Computed values

At the HSEsol level, NbPt4 in I4/m shows a near-Fermi-level density of states (DOS, window half-width ≈ 0.2 eV) of 0.697 states/eV per atom. At the DFT (PBEsol) level, ScAu4 in I4/m (+1.6% uniaxial strain along [110]) shows a near-Fermi-level density of states (DOS, window half-width ≈ 0.2 eV) of 0.274 states/eV per atom, a strain energy of 1.535 meV atom⁻¹ and a uniaxial stress (tension positive) of 1.805 GPa. At the WC level, ordered CdSe0.5Te0.5 in P4/mmm shows a near-Fermi-level density of states (DOS, window half-width ≈ 0.2 eV) of 0.407 states/eV per atom and a mean carrier speed at the Fermi energy of 4.517 10⁵ m/s. At the r2SCAN+SOC level, Ti2Zn3Ga in Pmm2 shows a near-Fermi-level density of states (DOS, window half-width ≈ 0.2 eV) of 0.539 states/eV per atom. At the DFT (r2SCAN) level, Pd2NiAl3 in P4/mmm shows a near-Fermi-level density of states (DOS, window half-width ≈ 0.2 eV) of 0.344 states/eV per atom, an isotropically averaged Drude plasma energy of 7.319 eV, a Drude ħω_p (ab-plane component) of 7.568 eV, a ħω_p,c of 6.793 eV, a direction-averaged ρλ of 8.598 10⁻¹⁶ Ω m² and an in-plane ρ_0 × λ (⊥ c) of 7.962 10⁻¹⁶ Ω m². According to hybrid DFT (HSE06), Sn2SiC in P3m1 (ε = +2% along [0001], all other strain components zero) has a near-Fermi-level density of states (DOS, window half-width ≈ 0.2 eV) of 0.100 states/eV per atom, a strain energy of 5.313 meV atom⁻¹ and a uniaxial stress (tension positive) of 3.962 GPa. At the DFT (LDA) level, CaMgGa3 in I-4m2 shows a near-Fermi-level density of states (DOS, window half-width ≈ 0.2 eV) of 0.229 states/eV per atom. At the DFT (PBEsol) level, C2Si3 in Cm (remark: doubtful) shows a near-Fermi-level density of states (DOS, window half-width ≈ 0.2 eV) of 0.207 states/eV per atom. According to hybrid DFT (HSE06), PbGe7 in I-42m has a near-Fermi-level density of states (DOS, window half-width ≈ 0.2 eV) of 0.006 states/eV per atom. As measured, unstrained TiCo2Al (Fm-3m) has an ordered moment of 0.35 μB (for Co). At the r2SCAN+SOC level, Heusler TiCo2Al in Fm-3m ((001)-plane biaxial strain: +3.6%) shows a near-Fermi-level density of states (DOS, window half-width ≈ 0.2 eV) of 0.339 states/eV per atom, a largest local magnetic moment (spin contribution) of 0.847 μB and a maximum absolute m_orb over all atomic sites of 0.022 μB. According to LDA (VWN), rutile molybdenum dioxide has a near-Fermi-level density of states (DOS, window half-width ≈ 0.2 eV) of 0.940 states/eV per atom, a spin polarisation in the vicinity of the Fermi level of 31.32 % and a largest local magnetic moment (spin contribution) of 0.925 μB. According to SG4, Mg5PdSn in P4/mmm has a near-Fermi-level density of states (DOS, window half-width ≈ 0.2 eV) of 0.278 states/eV per atom, a modulus of rigidity (Hill average) of 32.87 GPa, a Young's modulus E in the Hill approximation of 82.15 GPa, an elastic stiffness constant C11 of 105.4 GPa, an elastic stiffness constant C12 of 17.41 GPa and an elastic stiffness constant C13 of 41.22 GPa. At the DFT (PBEsol) level, NiCu3In2 in P-3m1 (+2.4% biaxial strain in the (10-10) plane) shows a near-Fermi-level density of states (DOS, window half-width ≈ 0.2 eV) of 0.320 states/eV per atom and a direction-averaged in-plane stress σ_ip (positive for tension) of 3.207 GPa. According to DFT (LDA), Ti4AuC2S in P-6m2 has a near-Fermi-level density of states (DOS, window half-width ≈ 0.2 eV) of 0.590 states/eV per atom. At the DFT (r2SCAN) level, TaMn4Rh in F-43m (remark: doubtful: the average over energy may be far from the value at the Fermi level itself, and can even change the other way) shows a near-Fermi-level density of states (DOS, window half-width ≈ 0.2 eV) of 0.855 states/eV per atom. According to DFT (PBEsol), NbPt in P4/mmm (lattice fixed to that of NbRh) has a near-Fermi-level density of states (DOS, window half-width ≈ 0.2 eV) of 0.697 states/eV per atom and a mean carrier speed at the Fermi energy of 5.933 10⁵ m/s. According to DFT (PBEsol), MgSn2Bi2 in Cmc21 (lattice fixed to that of MgSn2Sb2) has a near-Fermi-level density of states (DOS, window half-width ≈ 0.2 eV) of 0.381 states/eV per atom. At the hybrid DFT (HSE06) level, Hf3RuGa2 in P4/mmm shows a near-Fermi-level density of states (DOS, window half-width ≈ 0.2 eV) of 0.522 states/eV per atom. At the DFT (PBEsol) level, lithium peroxide in P42/mmc (lattice fixed to that of AgO) shows a near-Fermi-level density of states (DOS, window half-width ≈ 0.2 eV) of 1.239 states/eV per atom, a mean carrier speed at the Fermi energy of 2.276 10⁵ m/s, an isotropically averaged Drude plasma energy of 4.238 eV, a Drude ħω_p (ab-plane component) of 3.016 eV, a ħω_p,c of 5.974 eV and a direction-averaged ρλ of 9.062 10⁻¹⁶ Ω m². According to hybrid DFT (HSE06), PtAu2 in C2/m (+1.2% uniaxial strain along [100]) has a near-Fermi-level density of states (DOS, window half-width ≈ 0.2 eV) of 0.340 states/eV per atom, a strain energy of 0.375 meV atom⁻¹ and a uniaxial stress (tension positive) of 0.687 GPa. At the DFT (LDA) level, ordered Sr0.25Ca0.75Ge in Cm ([100] axis strained uniaxially by +2%) shows a near-Fermi-level density of states (DOS, window half-width ≈ 0.2 eV) of 0.426 states/eV per atom. At the r2SCAN+rVV10 level, PtGaGe in F-43m shows a near-Fermi-level density of states (DOS, window half-width ≈ 0.2 eV) of 0.315 states/eV per atom, a mean carrier speed at the Fermi energy of 9.701 10⁵ m/s, an isotropically averaged Drude plasma energy of 7.044 eV and a direction-averaged ρλ of 10.61 10⁻¹⁶ Ω m². At the DFT (r2SCAN) level, CrB-type yttrium monosilicide shows a near-Fermi-level density of states (DOS, window half-width ≈ 0.2 eV) of 0.479 states/eV per atom and a mean carrier speed at the Fermi energy of 4.625 10⁵ m/s. At the PBEsol+SOC level, Ta2W2Co in I4/mmm (remark: not the ground state) shows a near-Fermi-level density of states (DOS, window half-width ≈ 0.2 eV) of 0.842 states/eV per atom, a largest local magnetic moment (spin contribution) of 1.155 μB and a maximum absolute m_orb over all atomic sites of 0.111 μB. According to hybrid DFT (HSE06), PtIr2 in P-3m1 has a near-Fermi-level density of states (DOS, window half-width ≈ 0.2 eV) of 0.822 states/eV per atom and a mean carrier speed at the Fermi energy of 6.144 10⁵ m/s. According to hybrid DFT (HSE06), Ti2Ru3IrAl2 in P4/mmm has a near-Fermi-level density of states (DOS, window half-width ≈ 0.2 eV) of 0.225 states/eV per atom. At the DFT (r2SCAN) level, dititanium nitride in Pnnm (lattice fixed to that of Hf2N) shows a near-Fermi-level density of states (DOS, window half-width ≈ 0.2 eV) of 0.583 states/eV per atom. According to HSE12, PtGe in C2/m (at 2 GPa) has a near-Fermi-level density of states (DOS, window half-width ≈ 0.2 eV) of 0.289 states/eV per atom. According to DFT (PBEsol), HfPt2B2 in I4/mmm has a near-Fermi-level density of states (DOS, window half-width ≈ 0.2 eV) of 0.320 states/eV per atom. At the r2SCAN-L level, LuZr3In2 in P-3m1 shows a near-Fermi-level density of states (DOS, window half-width ≈ 0.2 eV) of 0.971 states/eV per atom. At the hybrid DFT (HSE06) level, SrMgZnSi2 in I-4m2 (on the lattice of SrAgZnSi2) shows a near-Fermi-level density of states (DOS, window half-width ≈ 0.2 eV) of 0.124 states/eV per atom. At the hybrid DFT (HSE06) level, Ca4CuZn in P4/mmm (on the lattice of Ca4AuZn) shows a near-Fermi-level density of states (DOS, window half-width ≈ 0.2 eV) of 0.756 states/eV per atom.